{"compound": "BaCa2Mg", "space_group": "P4/mmm", "method": "r2SCAN meta-GGA", "in-plane ρλ product [10⁻¹⁶ Ω m²]": 17.99, "ρλ product along [001] [10⁻¹⁶ Ω m²]": 17.12}
{"compound": "Mg3HgO4", "space_group": "Pmmm", "method": "BLYP+D3", "heat of formation [eV/atom]": -2.3}
{"compound": "BaAl2O4", "space_group": "Ama2", "system": "ε_biax = +1% in the (001) plane", "method": "HSE06 hybrid DFT", "calculated direct band gap [eV]": 5.564, "experiment": "BaAl2O4 (P63): optical gap = 6.5 eV (roughly, at 10 K, by ultraviolet excitation spectroscopy, on a powder)"}
{"compound": "MgHg4STe4", "space_group": "Imm2", "system": "-3% strain along [001], no Poisson relaxation", "method": "MACE-MPA-0 (machine-learned potential)", "lowest zone-center optical phonon frequency (negative if imaginary) [cm⁻¹]": 16.84}
{"compound": "Sr6Te5Se", "space_group": "C2/m", "method": "r2SCAN meta-GGA", "directional harmonic mean hole mass ⟨1/m_h*⟩⁻¹ [m_0]": 0.401, "frequency of the highest optical mode at Γ in the computed cell [cm⁻¹]": 151.8}
{"compound": "Ba3Pt2AuAs3", "space_group": "R32", "method": "PET-MAD-S 1.6 (machine-learned potential)", "average volume per atom [Å^3/atom]": 27}
{"compound": "TaV2N3", "space_group": "R32", "method": "DFT (PBEsol)", "volumetric mass density [g/cc]": 9.762, "average nearest-neighbor distance ⟨d_NN⟩ [Å]": 2.088, "a [Å]": 4.849, "unit-cell parameter c [Å]": 8.140, "average distance from the V site to its 6 nearest neighbors [Å]": 2.106}
{"compound": "MgAg2TiS4", "space_group": "I-4", "method": "r2SCAN+D3(BJ)-ATM", "heat of formation [eV/atom]": -1.0}
{"compound": "AuCoO2", "space_group": "R-3m", "method": "PET-OMAD-S (machine-learned potential)", "average volume per atom [Å^3/atom]": 11}
{"compound": "GaAl3PAs3", "space_group": "Cm", "method": "PET-OMat-S (machine-learned potential)", "average volume per atom [Å^3/atom]": 23}
{"compound": "Sc3GaN4", "space_group": "I4/mmm", "method": "DFT (PBEsol)", "lowest zone-center optical phonon frequency (negative if imaginary) [cm⁻¹]": 102.3}
{"compound": "RbPtO6Br", "space_group": "P312", "method": "SevenNet-0 (machine-learned potential)", "C44 [GPa]": 13.64, "polycrystalline Poisson's ratio ν (Hill average)": 0.317, "polycrystalline P-wave velocity [km s⁻¹]": 4.003, "isotropic aggregate V_S [km s⁻¹]": 2.074, "elastic Debye temperature θ_D [K]": 271.4}